{"formula": "AuPd₄In", "sg": "Cmmm, No. 65", "xc": "DFT-PBEsol", "bulk modulus [GPa]": 178}
{"formula": "Pd₅Ge", "sg": "C2/m, No. 12", "xc": "DFT-r2SCAN", "a-axis lattice constant [Å]": 5.545, "unit cell dimension b [Å]": 7.730, "length of lattice vector c [Å]": 8.477, "theoretical density [g/cm^3]": 11.16, "avg. NN distance r_NN [Å]": 2.504, "interaxial angle β in the conventional cell [deg]": 98.07}
{"formula": "HCl", "sg": "I4mm, No. 107", "case": "at p = 1.5 GPa", "xc": "DFT-HSE06", "remark": "doubtful: it includes the strain energy of another functional's geometry", "enthalpy relative to the Pnma phase [meV/atom]": 28.68}
{"formula": "NiAu₃InBi", "sg": "P3m1, No. 156", "xc": "PET-OMat-S (machine-learned potential)", "ΔE_f [eV per atom]": 0.04}
{"formula": "Pb2CGe", "sg": "R3m", "xc": "DFT-r2SCAN", "electronic density of states near the Fermi level (within about 0.2 eV) [states/eV per atom]": 0.225, "average Fermi velocity [10⁵ m/s]": 5.654}
{"formula": "La₂Pt₅Si₂", "sg": "P4/mmm, No. 123", "xc": "DFT-PBEsol", "remark": "doubtful", "electronic density of states near the Fermi level (within about 0.2 eV) [states/eV per atom]": 0.437}
{"formula": "CO₂", "sg": "P4₂/mnm, No. 136", "case": "at p = 1.5 GPa", "measured": "CO2 (alpha-CO2 (cubic), Pa-3): highest zone-centre phonon 2344 cm⁻¹ (film, 65 K, infrared transmission spectroscopy)", "xc": "HSE06+D3", "remark": "without LO-TO splitting", "ω_max(Γ) [cm⁻¹]": 2435}
{"formula": "Cd2MoWO8", "sg": "I-4", "xc": "TPSS", "remark": "doubtful", "m_h* (harmonic average over directions) [m₀]": 2.707}
{"formula": "Sn₂GeSi₅", "sg": "Ima2, No. 46", "xc": "MS1", "m_e* [m₀]": 0.19}
{"formula": "Zr₂N₂O", "sg": "C2/m, No. 12", "case": "+2% (100) biaxial strain", "xc": "DFT-PBEsol", "strain energy [meV/atom]": 9.899, "avg. in-plane stress (+ = tension) [GPa]": 6.339}
{"formula": "alpha-Al₄SiC₄", "case": "-2% (0001) biaxial strain", "measured": "unstrained Al4SiC4 (hexagonal wurtzite-type Al4SiC4, P63mc): band gap 2.5 eV (phase modulated spectroscopic ellipsometry)", "xc": "CAM-B3LYP", "computed VBM–CBM gap [eV]": 5.12}
{"formula": "Pt₂In", "sg": "Fm3̄m, No. 225", "case": "at p = 15 GPa", "xc": "DFT-HSE06", "electronic density of states near the Fermi level (within about 0.2 eV) [states/eV per atom]": 0.173, "average Fermi velocity [10⁵ m/s]": 14.29, "enthalpy relative to the P63/mmc phase [meV/atom]": 457.5}
{"formula": "ZrNi₃Si₂", "sg": "C2/m, No. 12", "xc": "PET-OMat-S (machine-learned potential)", "ΔE_f [eV per atom]": -0.75}
{"formula": "Pb₃ZnS₄", "sg": "P4̄3m, No. 215", "xc": "DFT-PBEsol", "V/N [Å3/atom]": 30.1}
{"formula": "Ga₅N₂AsSb₂", "sg": "I4̄m2, No. 119", "xc": "DFT-r2SCAN", "ΔE_f [eV per atom]": -0.01}
{"formula": "ZnTiF6", "sg": "R-3", "xc": "rSCAN", "remark": "doubtful: it includes the strain energy of another functional's geometry", "ΔE_f [eV per atom]": -3.28}
{"formula": "CN6O", "sg": "Pnma", "case": "+2.25% biaxial strain in the (001) plane", "xc": "HSE06+D3(BJ)", "computed minimum direct band gap [eV]": 4.916}
{"formula": "K5CuSb2", "sg": "R-3m", "xc": "DFT-PBEsol", "remark": "doubtful", "m_h* (harmonic average over directions) [m₀]": 1.044}
{"formula": "TaWN2", "sg": "P-3m1", "xc": "LAK", "remark": "doubtful: it includes the strain energy of another functional's geometry", "ΔE_f [eV per atom]": -0.51}
{"formula": "Y₂GaAlN₄", "sg": "C2/m, No. 12", "xc": "DFT-r2SCAN", "V/N [Å3/atom]": 11.7}
{"formula": "CdHgZn₂Te₄", "sg": "Pm, No. 6", "xc": "DFT-r2SCAN", "ΔE_f [eV per atom]": -0.44}
{"formula": "BaMnOsO6", "sg": "P312", "case": "-3% biaxial strain in the (0001) plane", "xc": "DFT-r2SCAN", "relative change in the (0001) interplanar spacing [%]": 3.094}
{"formula": "LiTmS2", "sg": "R-3m", "xc": "DFT-PBEsol", "V/N [Å3/atom]": 19.0}
{"formula": "Ag₃P₁₁", "sg": "Cm, No. 8", "case": "at p = 1.5 GPa", "measured": "Ag3P11 (Cm) at ambient pressure: volume 20.31 Å³/atom (diffraction)", "xc": "DFT-r2SCAN", "V/N [Å3/atom]": 19.9}
{"formula": "ZrTiFe₂Ir₂Ga₂", "sg": "P4̄m2, No. 115", "xc": "HLE17", "electronic density of states near the Fermi level (within about 0.2 eV) [states/eV per atom]": 0.154}
{"formula": "BaLaFeTaO6", "sg": "I-4", "case": "-0.8% uniaxial strain along [100]", "xc": "r2SCAN-L", "electronic density of states near the Fermi level (within about 0.2 eV) [states/eV per atom]": 0.153, "electron spin polarization in an energy window around E_F [%]": -100, "highest spin magnetic moment among all atomic sites [Bohr magnetons]": 3.559}
{"formula": "SrCaPtCuAl₄", "sg": "P1, No. 1", "xc": "DFT-r2SCAN", "theoretical density [g/cm^3]": 4.918, "avg. NN distance r_NN [Å]": 2.637, "a-axis lattice constant [Å]": 8.342, "unit cell dimension b [Å]": 8.350, "length of lattice vector c [Å]": 8.351}
{"formula": "Mo", "sg": "Fm3̄m, No. 225", "xc": "PBEsol+SOC", "electronic density of states near the Fermi level (within about 0.2 eV) [states/eV per atom]": 1.300, "average Fermi velocity [10⁵ m/s]": 5.239}
{"formula": "AlB2-type TaB₂", "sg": "P6/mmm, No. 191", "measured": "Debye temperature 452 K (calorimetric, low temperature, acoustic modes only convention, low-temperature heat capacity)", "xc": "DFT-PBEsol", "elastic Debye temperature θ_D [K]": 659.9}
{"formula": "Zn₃Al₂Se₆", "sg": "R3, No. 146", "xc": "AM05+U", "computed minimum direct band gap [eV]": 1.932}
{"formula": "Ti₆IrPt", "sg": "Pm3̄, No. 200", "xc": "PBEsol+DMFT", "largest paramagnetic-state d-shell local moment at long times [Bohr magnetons]": 0.199, "largest instantaneous d-shell magnetic moment [Bohr magnetons]": 1.637, "quasiparticle mass enhancement": 1.209}
{"formula": "Sc₆PSb₅", "sg": "C2/m, No. 12", "xc": "DFT-r2SCAN", "electronic density of states near the Fermi level (within about 0.4 eV) [states/eV per atom]": 0.174}